Simulation summary

When BaIn2O4 (space group I4/mmm) is calculated with MACE-MPA-0+D3(BJ) (machine-learned potential), the cell volume per atom is 15.4 A^3/atom. Measurements on BaIn2O4 (P21/c) find a volume of 14.68 Å³/atom (diffraction). We ran PET-OMAD-S (machine-learned potential) on InAl5SbAs5 (space group P3m1, no. 156) (under an applied pressure of 1 GPa) and found that its cell volume per atom is 24.3 A^3/atom. We ran SOGGA on the Ta-V-Ni compound TaVNi6 (space group Pmm2, no. 25) (under biaxial strain of +2.4% in the (010) plane) and found that its cell volume per atom is 11.6 A^3/atom. When Bi2WO6 (space group Aea2) (-2% biaxial strain in the (100) plane) is calculated with DFT-HSE06, the cell volume per atom is 13.7 A^3/atom. In experiments on unstrained Bi2WO6 (Pca21), the volume is 13.55 Å³/atom (diffraction). We ran PET-OMat-S (machine-learned potential) on ordered Mg0.25Zn0.75O (space group Pm, no. 6) (-1.5% uniaxial deformation along [001]) and found that its cell volume per atom is 12.3 A^3/atom. When the Cr-Fe-Sn compound Cr2Fe3Sn3 (space group Pmmm, no. 47) is calculated with DFT-PBEsol, the cell volume per atom is 14.8 A^3/atom. We ran DFT (LDA) on CaTl2I4 (calcium thallium iodide) (space group C2/m, no. 12) and found that its cell volume per atom is 37.0 A^3/atom. When K5AgO2Se (space group P4/mmm, no. 123) is calculated with HISS, the cell volume per atom is 28.3 A^3/atom. When C12H4N4S3 (space group Pna2_1, no. 33) (under an applied pressure of 3 GPa) is calculated with MACE-MPA-0+D3(BJ) (machine-learned potential), the cell volume per atom is 11.1 A^3/atom. In experiments on C12H4N4S3 (Pna21) at ambient pressure, the volume is 12.41 Å³/atom (173 K, diffraction). When As2S2Se (space group R3m, no. 160) (under biaxial strain of +1% in the (0001) plane) is calculated with SevenNet-0+D3(BJ) (machine-learned potential), the cell volume per atom is 21.3 A^3/atom. When TiFeCoGe (titanium iron cobalt germanide) (space group F-43m, no. 216) is calculated with r²SCAN+rVV10, the cell volume per atom is 11.9 A^3/atom. We ran DFT-r2SCAN on Hg3SeTe2 (space group I-4m2, no. 119) and found that its cell volume per atom is 33.6 A^3/atom. When C2H6Cd (space group P2_1/c, no. 14) is calculated with r²SCAN+D4+SOC, the cell volume per atom is 10.1 A^3/atom. Experiment gives C2H6Cd (P21/c) a volume of 11.16 Å³/atom (150 K, diffraction). We ran PET-OMat-S (machine-learned potential) on TiSe (titanium selenide) (space group P-6m2, no. 187) and found that its cell volume per atom is 17.3 A^3/atom. Experiment gives TiSe (P63/mmc) a volume of 17.06 Å³/atom (diffraction). When HfGeSi4N8 (space group Pm, no. 6) is calculated with GFN1-xTB (tight binding), the cell volume per atom is 12.3 A^3/atom. We ran DFT-PBEsol on the Al-Ta-W compound AlTa4W5 (space group P4/mmm, no. 123) and found that its cell volume per atom is 16.3 A^3/atom. When Al7NP6 (space group I-4m2, no. 119) is calculated with DFT-r2SCAN, the cell volume per atom is 18.6 A^3/atom. We ran DFT (LDA) on ZrTiGeSi3 (space group C2, no. 5) (+1.2% uniaxial deformation along [001]) and found that its cell volume per atom is 15.3 A^3/atom. We ran r²SCAN+D3(BJ) on Pt4SSe6Te (space group P3m1) and found that its cell volume per atom is 21.1 A^3/atom. We ran EAM (force field) on the Pt-Ag compound Pt2Ag (space group I4/mmm, no. 139) and found that its cell volume per atom is 15.3 A^3/atom. We ran HSE12s on the Mg-Pd-Al-Ga compound Mg6Pd2AlGa (space group Pmm2, no. 25) (+1% uniaxial deformation along [010]) and found that its cell volume per atom is 19.4 A^3/atom. When Ag3AsS3Te (space group R3m) is calculated with DFT-HSE06, the cell volume per atom is 35.5 A^3/atom. We ran DFT-HSE06 on Pt2NiSi3 (space group R3m) and found that its cell volume per atom is 15.2 A^3/atom. We ran DFT-PBEsol on Sn2HgC3N6 (space group C2/m, no. 12) and found that its cell volume per atom is 16.2 A^3/atom. We ran LAK on hexagonal close-packed Al and found that its cell volume per atom is 15.9 A^3/atom. In experiments on Al (Fm-3m), the volume is 16.60 Å³/atom (diffraction). When SnReSe4 (tin rhenium selenide) (space group P2/m, no. 10) is calculated with rev-vdW-DF2, the cell volume per atom is 23.2 A^3/atom. When W2AlC (tungsten aluminum carbide) (space group P6_3/mmc, no. 194) is calculated with MACE-MPA-0 (machine-learned potential), the cell volume per atom is 13.2 A^3/atom. We ran DFT-PBEsol on Co3Pt2Fe3 (space group R-3m) and found that its cell volume per atom is 12.3 A^3/atom. We ran DFT-PBEsol on MgSc2Se4 (magnesium scandium selenide) (space group P-42m, no. 111) and found that its cell volume per atom is 28.3 A^3/atom. We ran PET-OMAD-S (machine-learned potential) on Zn4S2SeTe (space group Pm, no. 6) (under biaxial strain of -2.4% in the (001) plane) and found that its cell volume per atom is 21.5 A^3/atom. We ran DFT-PBEsol on In3Ga5Sb5As3 (space group Pmm2, no. 25) and found that its cell volume per atom is 28.5 A^3/atom. We ran HSE06+D3(BJ) on C13H9NSe (space group P212121) (at 4 GPa) (remark: doubtful: the cell isn't fully relaxed) and found that its cell volume per atom is 8.7 A^3/atom. In experiments on C13H9NSe (P212121) at ambient pressure, the volume is 10.91 Å³/atom (163 K, diffraction).